First-principles data

crystal, symmetry, case, method, remark, work function [eV], observed
wilkmanite (Ni3Se4), C2/m, "(001) surface, 15.8 Å film", BLYP, -, 4.83, -
(001)-oriented Fe1 Mo2 surface, Fmmm, film thickness 6.4 Å, DFT-PBE, -, 4.97, -
(101)-oriented Ga4 Mo2 Sc1 surface, I4/mmm, film thickness 12.3 Å, DFT-PBEsol, -, 4.62, -
HfPdSi, Pnma, "(010) surface, 5.8 Å film", HSE03, -, 4.39, -
(11-20)-oriented C1 N3 Nb2 Ta2 surface, P3m1, film thickness 6.0 Å, DFT (r2SCAN), -, 4.31, -
(100)-oriented As1 Cs2 P1 Zr1 surface, Immm, film thickness 10.4 Å, DFT-PBE, -, 2.79, -
Nb1 S4 W1, Cm, "ultrathin sheet, 2-layer-thick film", rev-vdW-DF2, -, 6.15, -
(010)-oriented C1 Ge1 Si4 surface, Imm2, film thickness 7.3 Å, DFT-PBE, -, 4.75, -
(001)-oriented rock-salt AlAs surface, Fm-3m, film thickness 10.5 Å, MS2, -, 4.88, -
Se4 Sn1 Ti1, -, ultrathin sheet, DFT (r2SCAN), -, 5.84, -
(010)-oriented Mo1 Si4 W1 surface, Cmmm, film thickness 11.7 Å, DFT (LDA), -, 4.53, -
(010)-oriented B1 Co2 P1 W2 surface, Pmn2_1, film thickness 11.7 Å, PW91, -, 5.01, -
CaPd2Ge2, I4/mmm, "(100) surface, 4.3 Å film", DFT (r2SCAN), -, 4.05, -
(11-20)-oriented Au1 Pd1 surface, R-3m, film thickness 7.0 Å, rSCAN, -, 4.92, -
Ti2GaAl, P4/mmm, "(110) surface, 4.0 Å film", DFT-PBEsol, -, 4.04, -
(11-20)-oriented Cr1 Te2 Zn1 surface, R-3m, film thickness 5.9 Å, DFT (LDA), not the ground state, 4.62, -
(100)-oriented Al1 Si2 Y2 surface, Immm, film thickness 8.1 Å, DFT (LDA), -, 3.88, -
(010)-oriented As1 Nb1 P1 Ta1 surface, Imm2, film thickness 6.9 Å, DFT-PBE, -, 4.71, -
(010)-oriented Fe1 Ge1 Si1 surface, Ima2, film thickness 8.5 Å, DFT-PBEsol, -, 4.88, -
(010)-oriented Si1 Ti1 surface, Cmmm, film thickness 8.3 Å, r2SCAN+rVV10, -, 3.63, -
(11-20)-oriented Al1 As1 B2 Sb2 surface, P3m1, film thickness 5.7 Å, DFT-PBEsol, -, 5.08, -
(110)-oriented Fe1 Ni2 Zn1 surface, Pmmm, film thickness 6.1 Å, DFT-PBE, -, 4.47, -
(311)-oriented body-centered cubic Nb surface, -, film thickness 4.5 Å, DFT-PBEsol, -, 3.77, work function 4.29 eV ((311) face)
rhombohedral graphite (C), R-3m, "ultrathin sheet, 4-layer-thick film", hybrid DFT (HSE06), doubtful, 4.34, "C (graphene, P63/mmc): work function 4.5 eV (monolayer, UPS)"
(001)-oriented Ta2 V1 surface, Fmmm, film thickness 13.3 Å, DFT (LDA), -, 4.63, -
(100)-oriented epsilon-Au3In surface, -, film thickness 4.7 Å, DFT (LDA), -, 5.02, -
Cr1 S3 Sb1, P3m1, "ultrathin sheet, 3-layer-thick film", rev-vdW-DF2, doubtful, 5.23, -
MgZnO2, -, "(001) film, about 11 Å thick, with Hg for the outermost Zn", MS2, -, 3.51, -
(111)-oriented Sn surface, Fm-3m, film thickness 10.9 Å, DFT (LDA), -, 4.25, Sn (I41/amd): work function 4.39 eV (mean of literature values)
Pd1 Se6 Ta2, C2/m, "ultrathin sheet, 2-layer-thick film", optB88-vdW, -, 5.15, -
Ti3NbCN3, Cm, "(010) surface, 4.5 Å film", DFT-PBEsol, -, 3.61, -
(110)-oriented CsCl-type NiAl surface, -, film thickness 10.1 Å, DFT-PBE, -, 4.58, "work function 4.81 eV (CsCl structure (B2), (110) face, photoemission low-energy cutoff)"